compound; symmetry; system; experiment; functional; remark; result
W; Im-3m, No. 229; +0.75% biaxial strain in the (110) plane; -; PET-MAD-S 1.6 (machine-learned potential); -; "ΔE vs. the undeformed cell 2.265 meV per atom; mean biaxial stress (tension positive) 3.088 GPa"
Cd3HgTe4 (cadmium mercury telluride); Pm, No. 6; -3% uniaxial strain along [010]; -; GGA-PBE; -; mean atomic volume 35.7 Å3/atom
M'-YTaO4; -; -; -; GGA-PBE; -; effective mass of electrons 1.84 m0
intermetallic Ag4CuAl5; P-6m2, No. 187; -; -; GGA-PBE; doubtful: it includes the strain energy of another functional's geometry; enthalpy of formation -0.05 eV per atom
Ta4Nb4SiCN4; C222; -4.5% biaxial strain in the (001) plane; -; PET-MAD-S 1.6 (machine-learned potential); -; mean atomic volume 12.5 Å3/atom
chalcopyrite CdGeP2; -; +1.5% uniaxial strain along [100], other dimensions held; unstrained CdGeP2 (I-42d): band gap 1.8 eV; r2SCAN meta-GGA; -; calculated smallest direct gap 1.126 eV
AgS (silver sulfide); F-43m, No. 216; -; -; PET-MAD-S 1.6 (machine-learned potential); -; mean atomic volume 22.5 Å3/atom
intermetallic Hg3Cd; P63/mmc, No. 194; -; -; PET-OMAD-S (machine-learned potential); -; enthalpy of formation 0.00 eV per atom
cubic perovskite BaFeO3; -; -1% biaxial strain in the (001) plane; unstrained BaFeO3 (cubic perovskite, Pm-3m): saturation moment per atom 0.7 μB (powder, in a saturating field, magnetisation); GGA-PBEsol; -; net spin moment 0.70 μ_B/atom
Ge6SSe2Te3; C2, No. 5; +1% biaxial strain in the (001) plane; -; MACE-MPA-0 (machine-learned potential); -; "ΔE vs. the undeformed cell 0.664 meV per atom; mean biaxial stress (tension positive) 0.414 GPa"
GeSb2Se2Te2; -; sheet, +2.25% uniaxial strain along a shortest lattice vector, other dimensions held; -; GGA-PBEsol; -; "ΔE vs. the undeformed cell 2.679 meV per atom; uniaxial membrane stress (negative in compression) 2.026 N/m"
Al2SeS; R3m; -1.2% biaxial strain in the (0001) plane; -; PBE+D3(BJ); -; "direction-averaged hole mass mh (harmonic mean) 0.521 m0; ΔE vs. the undeformed cell 2.756 meV per atom; mean biaxial stress (tension positive) -1.579 GPa"
Pb2HfZrO6 (lead hafnium zirconium oxide); P4/mmm, No. 123; at 3 GPa; -; MACE-MPA-0+D3(BJ) (machine-learned potential); -; mean atomic volume 14.2 Å3/atom
alpha-MnTe; P63/mmc; +1% uniaxial strain along [1-100], other dimensions held; unstrained MnTe (NiAs type, P63/mmc): ordered moment 5 μB (for Mn); GGA-PBEsol; -; "average vF 2.875 10⁵ m/s; highest spin moment of any atom 3.949 μ_B"
SnMo2S4TeSe; -; sheet; -; GGA-PBEsol; doubtful; work function 5.09 eV
BiSb (bismuth antimonide); P21/m, No. 11; -; -; GGA-PBE; -; enthalpy of formation 0.01 eV per atom
TiNbAl6; P4/mmm; -; -; PET-MAD-S 1.6 (machine-learned potential); -; "Voigt–Reuss–Hill shear modulus 92.76 GPa; isotropic Young's modulus in the Voigt–Reuss–Hill (VRH) scheme 217.1 GPa; elastic tensor component C11 199.9 GPa; elastic tensor component C12 88.32 GPa; elastic tensor component C13 46.57 GPa; elastic tensor component C33 226.2 GPa"
L10 PdZn; P4/mmm, No. 123; -; -; rSCAN; -; "density of states within about 0.2 eV of the Fermi energy 0.209 states/eV per atom; average vF 11.81 10⁵ m/s"
ZnMn3O7; R-3; +2% biaxial strain in the (0001) plane; -; GGA-PBE; -; highest spin moment of any atom 2.974 μ_B
Mg4TeSe3; R3m, No. 160; -; -; RPBE; -; effective mass of electrons 0.20 m0
monoclinic AlNbO4; -; +1% uniaxial strain along [100]; -; RPBE; doubtful; direction-averaged hole mass mh (harmonic mean) 3.175 m0
AlN (aluminum nitride); Fm-3m, No. 225; -; AlN (P63mc): band gap 6.0 eV (direct); B3LYP; -; calculated energy band gap 6.36 eV
NbS2; -; sheet, +2% biaxial strain in its plane; -; GFN1-xTB (tight binding); -; lowest zone-center optical phonon frequency (negative if imaginary) 174.3 cm^-1
Ti4C3N; R-3m, No. 166; -2.25% biaxial strain in the (0001) plane; -; MACE-MPA-0 (machine-learned potential); -; "ΔE vs. the undeformed cell 19.76 meV per atom; mean biaxial stress (tension positive) -14.44 GPa"